Computed values

[rev-vdW-DF2] rhombohedral BrCl3Pb in R3m, spin-paired calculation: cell volume per atom = 38.8 Å³/atom
[r2SCAN meta-GGA] orthorhombic LaN in Imm2: cell volume per atom = 18.8 Å³/atom [measured: LaN (Fm-3m): volume 18.62 Å³/atom (diffraction)]